Calculated properties

* hexagonal TiO₂ (titania) in P6₂22, #180: MACE-MPA-0 (machine-learned potential) formation energy -3.17 eV per atom [lab value: TiO2 (tetragonal (γ)): formation enthalpy -944 kJ/mol (298 K)]
* orthorhombic Ba₄PbZr₅O₁₅ in Cmmm, #65: LDA computed band gap 3.12 eV
* marcasite-type FeP2 in Pnnm: PET-OMat-S (machine-learned potential) (remark: without LO-TO splitting) highest zone-center phonon frequency 491 cm⁻¹
* hexagonal Co₃Pd in P6̄m2, #187: RPBE net magnetic moment 1.39 μB per atom
* hexagonal La₃AgSiS₇ in P6₃, #173: r2SCAN formation energy -1.88 eV per atom
* monoclinic CaTiCl₅ in C2/c, #15: PBEsol largest spin moment on one atom 0.760 μB
* orthorhombic BaPbZr₂O₆ in Pmm2, #25, -1.2% strain applied along the [100] axis: PBE lattice constant a 4.162 Å, lattice constant b 8.435 Å, lattice constant c 4.278 Å, density 6.887 g/cm³, mean distance to the nearest neighbour 2.191 Å, shortest distance from O to its first shell of neighbours 2.015 Å
* tetragonal NaLiFe₂P₂ in P4mm, #99, biaxially strained by +0.5% in the (001) plane: PBEsol volume 14.8 Å³ per atom
* D022 MoAl₃: EAM (force field) (remark: doubtful: it relaxed to a cell whose proportions differ from the given one's by over 8%) volume 17.0 Å³ per atom [lab value: MoAl3 (Cm): volume 15.11 Å³/atom (diffraction)]
* fluorite-type nickel disilicide: PET-MAD-S 1.6 (machine-learned potential) volume 12.9 Å³ per atom [lab value: volume 13.17 Å³/atom (diffraction)]
* orthorhombic Fe₆Co₅Ni in Cmmm, #65, biaxially strained by +1% in the (001) plane: CHGNet 0.3.0 (machine-learned potential) (remark: doubtful: it relaxed to a cell whose proportions differ from the given one's by over 8%) energy relative to the unstrained cell 1.055 meV/atom, mean in-plane stress, positive in tension 1.468 GPa
* rhombohedral RuNi₂AgAl₄ in R3̄m, #166: PBE volume 13.5 Å³ per atom